Simulation summary

r2SCAN+SOC predicts that Y7LuC3N (R3m) has a V/N of 22.2 Å3/atom.

BEEF-vdW gives L12-ordered CoPt3 (-1.5% [110] uniaxial strain) a V/N of 14.8 Å3/atom. When unstrained CoPt3 (Pm-3m) is measured, the volume is 14.06 Å³/atom (diffraction).

mBJ gives Y2TaNbO8 (P2) a directionally averaged hole effective mass (harmonic mean) of 2.165 mₑ and a median optical excitation energy of 9.415 eV.

PET-MAD-S 1.6 (machine-learned potential) gives Ni2Cu2Al3 (I4mm) ((001) plane strained biaxially by +1.2%) an energy difference ΔE with respect to the unstrained lattice of 1.592 meV per atom and an average in-plane normal stress (+ tensile, − compressive) of 1.834 GPa.

HISS gives TaNbSSe3 (P-3m1) (at 8 GPa) a theoretical band gap of 0.00 eV.

DFT-PBEsol gives Co5Al4Ge (P4/mmm) (ferromagnetic) an a of 2.833 Å, a cell length c of 14.16 Å, a crystallographic density Dx of 6.944 g/cm³ and a mean nearest-neighbour distance of 2.440 Å.

PET-OMat-S (machine-learned potential) predicts that Ni2AuCuN (P4/mmm) has a K0 of 185 GPa.

SCAN predicts that YScAl4 (Pmma) (remark: doubtful: it includes the strain energy of another functional's geometry) has a ΔEf of -0.54 eV per atom.

DFT-PBEsol predicts that SmCo2P2 (I4/mmm) (-0.8% [001] uniaxial strain) has a net magnetic moment μ of 1.35 μ_B/atom.

DFT-PBEsol gives LaPtPdIn (P63mc) a V/N of 21.3 Å3/atom.

HSE06@PBE predicts that Ge2N2O (Imm2) ((100) plane strained biaxially by -1%) has a theoretical direct gap Eg,dir of 4.618 eV.

PET-MAD-S 1.6 (machine-learned potential) predicts that V4N3 (R-3m) has a ΔEf of -1.13 eV per atom.

DFT-r2SCAN gives TiMnAu6 (C2/m) an a of 8.993 Å, a unit-cell parameter b of 4.112 Å, a cell length c of 8.263 Å, a crystallographic density Dx of 15.72 g/cm³, a mean nearest-neighbour distance of 2.855 Å and an interaxial angle β in the conventional cell of 117.3 deg.

DFT-r2SCAN predicts that MgGaScSe2STe (P1) (using the MgGaAlSe2STe cell parameters) has a theoretical band gap of 1.76 eV.

OFR2 predicts that Cu6ZnO8 (Fm-3m) (-1% uniaxial strain along [111]) has an electronic density of states near the Fermi level (within about 0.4 eV) of 0.464 states/eV per atom.

DFT (LDA) predicts that Mo3Au2 (I4/mmm) (on the lattice of Nb3Au2) has an electronic density of states near the Fermi level (within about 0.2 eV) of 0.724 states/eV per atom.

MEAM (force field) predicts that 4H-elemental silver (+1% [11-20] uniaxial strain) has a V/N of 16.9 Å3/atom. Measurements on unstrained Ag (P63/mmc) find a volume of 18.04 Å³/atom (diffraction).

B3PW91 predicts that hemusite (Cu6SnMoS8) ([110]–[001] shear strain: +5.4%) has a theoretical band gap of 2.05 eV.

DFT-r2SCAN predicts that BeCu4S5 (R3m) (+0.5% biaxial strain in the (11-20) plane) has an a of 3.585 Å, a cell length c of 45.37 Å, a crystallographic density Dx of 4.200 g/cm³, a mean nearest-neighbour distance of 2.199 Å, a shortest S–neighbor distance in the first coordination shell of 2.125 Å and a longest center-to-vertex distance in the S coordination polyhedron of 2.295 Å.

PET-MAD-S 1.6 (machine-learned potential) gives Sn9Si2C (P3m1) (-0.8% [1-100] uniaxial strain) an energy difference ΔE with respect to the unstrained lattice of 0.286 meV per atom and a uniaxial stress σ (positive in tension) of -0.426 GPa.

DFT-HSE06 gives Mg2GeO4 (Fd-3m) an a of 8.242 Å, a crystallographic density Dx of 4.395 g/cm³, a mean nearest-neighbour distance of 1.859 Å, a shortest O–neighbor distance in the first coordination shell of 1.777 Å and a longest center-to-vertex distance in the O coordination polyhedron of 1.777 Å. When it is measured, a = 8.225 Å (spinel) and the density is 4.389 g/cm³ (spinel, single crystal, 298 K).

rev-vdW-DF2 gives Ti4ZrSe10 (P-3m1) ([1-100]–[11-20] shear strain: +1.5%) a theoretical band gap of 0.00 eV.

DFT (LDA) gives TiV3Te8 (R-3m) (parallel magnetic moments) a net magnetic moment μ of 0.09 μ_B/atom.

DFT-PBEsol predicts that tetragonal beta-bismuth(III) oxide ((001) plane strained biaxially by -1%) has a theoretical band gap of 1.22 eV. Measurements on unstrained Bi2O3 (β, P-421c) find a band gap of 2.58 eV (indirect).